{"compound": "Ge3Si2", "space_group": "R3m", "method": "GFN1-xTB (tight binding)", "remark": "doubtful: the gap is so narrow that the bands may be inverted", "me* [m_e]": 0.31}
{"compound": "defect chalcopyrite CdGa2Se4", "space_group": "I-4", "system": "-1.5% biaxial strain in the (001) plane", "method": "revTPSS", "me* [m_e]": 0.15, "measured": "unstrained CdGa2Se4 (I-4): electron mass 0.14 m_e (single crystal, 13 K, analysis of measured exciton spectra)"}
{"compound": "perovskite RbMnF3", "system": "-2% biaxial strain in the (001) plane", "method": "PBEsol", "me* [m_e]": 0.47}
{"compound": "hafnium tin oxide HfSn3O8", "space_group": "Cmmm", "method": "r2SCAN", "me* [m_e]": 0.29}
{"compound": "cadmium beryllium fluoride CdBeF4", "space_group": "Cmmm", "method": "PBEsol", "me* [m_e]": 0.52}
{"compound": "perovskite KZnF3", "system": "+1% uniaxial strain along [001]", "method": "rSCAN", "me* [m_e]": 0.46}
{"compound": "barium tin titanium oxide Ba3SnTi2O9", "space_group": "Amm2", "method": "PBE+U", "me* [m_e]": 0.89}
{"compound": "InAl3B2N6", "space_group": "P3m1", "method": "PBE", "me* [m_e]": 0.49}
{"compound": "YSc3O6", "space_group": "R3", "system": "+1.6% uniaxial strain along [0001]", "method": "PBE", "me* [m_e]": 1.59}
{"compound": "matlockite (PbFCl)", "method": "r2SCAN", "me* [m_e]": 0.44}
{"compound": "Sn2PtS4Se2", "space_group": "P-3m1", "method": "LDA", "remark": "doubtful: the gap is so narrow that the bands may be inverted", "me* [m_e]": 0.32}
{"compound": "indium gallium aluminum phosphide In2Ga2AlP5", "space_group": "R3m", "system": "-3.6% biaxial strain in the (0001) plane, other dimensions held", "method": "r2SCAN+rVV10", "me* [m_e]": 0.35}